Computed values

Measurements on Cr2CaO4 (Pmmn) find a volume of 11.79 Å³/atom (diffraction). Within r2SCAN+U, Cr2CaO4 (space group #13) is found to have an atomic volume of 11.7 Å³ per atom.
CoLi2F4 (space group #65) was studied in GGA-PBE, where its atomic volume equals 11.1 Å³ per atom.
Zn2Fe6C (space group #225) was studied in r²SCAN, where its atomic volume equals 11.4 Å³ per atom.
Within r²SCAN, GaPtTiLi (space group #216) is found to have an atomic volume of 14.2 Å³ per atom.
BBi3N (space group #3) was studied in r²SCAN, where its atomic volume equals 26.1 Å³ per atom.
CePbBa2O6 (space group #87) was studied in r²SCAN, where its atomic volume equals 16.4 Å³ per atom.
Na2Pt (space group P6/mmm) was studied in GGA-PBE, where its atomic volume equals 19.4 Å³ per atom.
EuO2H2 (space group #164) was studied in r2SCAN+rVV10, where its atomic volume equals 12.2 Å³ per atom.
Within r²SCAN, KAuSb (space group Cmcm) is found to have an atomic volume of 32.6 Å³ per atom.
TlCuO (space group I-4m2) was studied in r2SCAN+rVV10, where its atomic volume equals 18.2 Å³ per atom.
Within r²SCAN, MgSr2TeO6 (space group #12) is found to have an atomic volume of 12.4 Å³ per atom.
hexagonal EuO3H3 was studied in r2SCAN+rVV10, where its atomic volume equals 8.9 Å³ per atom.
IrGd (space group #225) was studied in r²SCAN, where its atomic volume equals 23.0 Å³ per atom.
Within r2SCAN+rVV10, BaAg2GeTe4 (space group #23) is found to have an atomic volume of 32.0 Å³ per atom.
K2TiB2O6 (space group #166) was studied in r2SCAN+rVV10, where its atomic volume equals 11.6 Å³ per atom.
In experiments on AgCaP (P-62m), the volume is 19.93 Å³/atom (diffraction). Within GGA-PBE, AgCaP (space group #189) is found to have an atomic volume of 20.1 Å³ per atom.
CrFe2MgO6 (space group #46) was studied in r²SCAN, where its atomic volume equals 10.7 Å³ per atom.
Pa2O5 (space group #46) was studied in r2SCAN+rVV10, where its atomic volume equals 12.2 Å³ per atom.
Within r²SCAN, AlNiTa (space group #62) is found to have an atomic volume of 14.2 Å³ per atom.
Within HSE, NaLuF4 (space group P3) is found to have an atomic volume of 11.8 Å³ per atom.
Mg2In6Bi (space group P-31m) was studied in GGA-PBE, where its atomic volume equals 26.8 Å³ per atom.
VOsSr2O6 (space group #12) was studied in r2SCAN+U, where its atomic volume equals 12.0 Å³ per atom.
OH2ICl (space group Cm) was studied in r2SCAN+D4, where its atomic volume equals 20.6 Å³ per atom.
Within r²SCAN, Ca2Ge2F (space group #12) is found to have an atomic volume of 21.1 Å³ per atom.